- hexagonal MnTe (space group P6_3/mmc, No. 194), at 3 gigapascals: r²SCAN calculated E_gap 0.60 eV [expt.: MnTe (hexagonal, P63/mmc) at ambient pressure: optical gap = 1.25 eV (300 K, optical absorption and reflection)]
- ZnSiO3 (space group C2/m), at 6 GPa: HSE06@PBE calculated E_gap 4.64 eV
- monoclinic Ge4SSeTe2 (space group Pm, No. 6), -2% isotropic strain within the (001) plane: GW (G0W0@PBE) calculated E_gap 0.35 eV
- monoclinic MnLi2O2F (space group Cc, No. 9), +2% isotropic strain within the (001) plane: GGA-PBEsol (remark: doubtful: the gap is so narrow that the bands may be inverted) conduction-band effective mass 0.63 m_e
- tetragonal Sn4PdCo (space group P4/mmm, No. 123): RPBE electronic DOS in a window of about ±0.2 eV centered on the Fermi energy 0.510 states/eV per atom, Voigt–Reuss–Hill shear modulus 33.01 GPa, VRH Young's modulus 87.46 GPa, C11 127.2 GPa, C12 65.06 GPa, C13 58.53 GPa
- tetragonal Ru2SrBaO6 (space group P4/mmm, No. 123): GGA-PBE (remark: doubtful) largest local spin magnetic moment μ_spin 1.271 Bohr magnetons
- tetragonal HfMgO3 (space group I4/mcm, No. 140): MACE-MPA-0 (machine-learned potential) (remark: without LO-TO splitting) top zone-centre optical mode 912 1/cm
- tetragonal MnO2 (space group P4_2nm, No. 102): LDA+U largest local spin magnetic moment μ_spin 2.907 Bohr magnetons [expt.: MnO2 (rutile, P42/mnm): ordered moment = 2.34 μB (for Mn, neutron scattering)]
- spinel Zr3N4: LDA conduction-band effective mass 0.24 m_e
- TaWC (space group P3m1): LDA electronic DOS in a window of about ±0.2 eV centered on the Fermi energy 0.329 states/eV per atom, ⟨v_F⟩ 6.716 10⁵ m/s
- ScAlN2 (space group P4/mmm): GW (G0W0@PBE) calculated smallest valence-to-conduction band gap at the same k-point 1.808 eV
- monoclinic La4O3S3 (space group P2/m, No. 10), at 3 gigapascals: GGA-PBEsol calculated smallest valence-to-conduction band gap at the same k-point 1.171 eV
- tetragonal AgCr3N (space group P-4m2, No. 115): HSE03 largest local spin magnetic moment μ_spin 2.717 Bohr magnetons
- rhombohedral ordered Cd0.5Hg0.5S (space group R3m, No. 160): GGA-PBE average volume per atom 26.4 Å3/atom
- cubic FeSr2I6 (space group Fm-3m, No. 225): MACE-MPA-0 (machine-learned potential) average volume per atom 38.4 Å3/atom
- tetragonal CoPdSi4 (space group P4/mmm, No. 123): GGA-PBEsol (remark: without LO-TO splitting) top zone-centre optical mode 392 1/cm